Computed values

According to MEAM (force field), Ni3Pd (P4/mmm) (-2.4% uniaxial strain parallel to [110]) has a cell volume per atom of 12 Å3/atom.
At the DFT-PBE level, Ag4CGeS6 (Cm) shows a cell volume per atom of 24 Å3/atom.
At the PBE+D3(BJ) level, GaS (R-3m) (+2.4% biaxial strain parallel to (0001)) shows a cell volume per atom of 23 Å3/atom. In the lab, unstrained GaS (P63/mmc) shows a volume of 21.57 Å³/atom (diffraction).
According to DFT-PBE, HfSiTa (Amm2) (-1.5% uniaxial strain parallel to [010]) has a cell volume per atom of 18 Å3/atom.
According to DFT-PBE, InGaTe2 (R-3m) has a cell volume per atom of 28 Å3/atom.
According to PET-MAD-S 1.6 (machine-learned potential), w-BN (P63mc) has a cell volume per atom of 6 Å3/atom. In the lab, BN (F-43m) shows a volume of 5.91 Å³/atom (diffraction).
At the PET-MAD-S 1.6 (machine-learned potential) level, Cu2ClBr (P3m1) (-0.8% biaxial strain in the (0001) plane) shows a cell volume per atom of 21 Å3/atom.
At the MACE-MPA-0 (machine-learned potential) level, C6SiTa5 (P31m) shows a cell volume per atom of 13 Å3/atom.
According to PET-OMat-S (machine-learned potential), MgO2Zn (P3m1) (pressure: 7.5 GPa) has a cell volume per atom of 12 Å3/atom.
At the PW91 level, kesterite Cu2ZnSnSe4 (I-4) shows a cell volume per atom of 24 Å3/atom. Experiment gives Cu2ZnSnSe4 (I-42m) a volume of 22.93 Å³/atom (diffraction).
According to PET-MAD-S 1.6 (machine-learned potential), B2NP (R3m) (+1% biaxial strain parallel to (0001)) has a cell volume per atom of 9 Å3/atom.
At the PET-OMat-S (machine-learned potential) level, CaCO3 (Ama2) (+1% biaxial strain in the (001) plane) shows a cell volume per atom of 13 Å3/atom. Experiment gives unstrained CaCO3 (Ama2) a volume of 12.51 Å³/atom (293 K, diffraction).
According to PBE+D4, Al2SSe (P-6m2) has a cell volume per atom of 23 Å3/atom.
At the DFT-PBEsol level, AlInZn (P4mm) shows a cell volume per atom of 20 Å3/atom.
At the vdW-DF-C09 level, GaInO6Sc2 (P-3m1) shows a cell volume per atom of 12 Å3/atom.
At the Stillinger-Weber (force field) level, Hg2STe (P-4m2) (+0.5% uniaxial strain parallel to [001]) shows a cell volume per atom of 29 Å3/atom.